DFT results

According to MS0, ordered KBr0.5Cl0.5 (P-6m2, hexagonal) has an average volume per atom of 42 Å³ per atom.
According to HISS+SOC, ZnInGaGeN4 (Pm, monoclinic) has an average volume per atom of 12 Å³ per atom.
At the PET-OMat-S (machine-learned potential) level, RbScTe2 (R3m, rhombohedral) shows an average volume per atom of 35 Å³ per atom.
At the GGA-PBEsol level, Pd2P4S11O (P2, monoclinic) shows an average volume per atom of 21 Å³ per atom.
According to GGA-PBEsol, ZrNiGe (P63mc, hexagonal) has an average volume per atom of 16 Å³ per atom.
At the GGA-PBEsol level, zincblende cadmium selenide (-0.8% uniaxial deformation along [111]) shows an average volume per atom of 28 Å³ per atom. In experiments on unstrained CdSe (P63mc), the volume is 28.05 Å³/atom (diffraction).
At the PET-OMAD-S (machine-learned potential) level, SrLaPt2P2 (P-3m1, trigonal) shows an average volume per atom of 21 Å³ per atom.
According to LC-ωPBE, chalcopyrite copper aluminium diselenide (I-42d, tetragonal) (+0.75% uniaxial deformation along [110]) has an average volume per atom of 21 Å³ per atom. Measurements on unstrained CuAlSe2 (I-42d) find a volume of 21.54 Å³/atom (diffraction).
At the rev-vdW-DF2 level, fluorite-type strontium chloride (Fm-3m, cubic) (-2.4% uniaxial deformation along [110]) shows an average volume per atom of 28 Å³ per atom. In the lab, unstrained SrCl2 (Fm-3m) shows a volume of 28.30 Å³/atom (diffraction).
At the HSE06 hybrid DFT level, HfPdZnSi2 (I-4m2) shows an average volume per atom of 15 Å³ per atom.
At the GFN1-xTB (tight binding) level, SnSi5C6 (P3m1, trigonal) (-1.6% (0001) biaxial strain) shows an average volume per atom of 11 Å³ per atom.
At the r2SCAN meta-GGA level, Mg2Sc2Cu (I4/mmm, tetragonal) (-0.5% uniaxial deformation along [100]) shows an average volume per atom of 21 Å³ per atom.